## BeMoN2 [P63mc, #186]
r2SCAN results
ΔH_f: -0.91 eV atom⁻¹

## Ti2NbAl2 [Imm2, #44]
r2SCAN results
remark: the magnetic order is undecided
magnetic moment per atom: 0.11 μ_B/atom

## Ti2V [P-3m1], (01-12) surface
r²SCAN+D4 results
work function: 3.70 eV

## Ag2SiO3 [P212121, #19]
r²SCAN+rVV10 results
atomic volume: 13.2 A^3/atom
experiment: volume 13.35 Å³/atom (diffraction)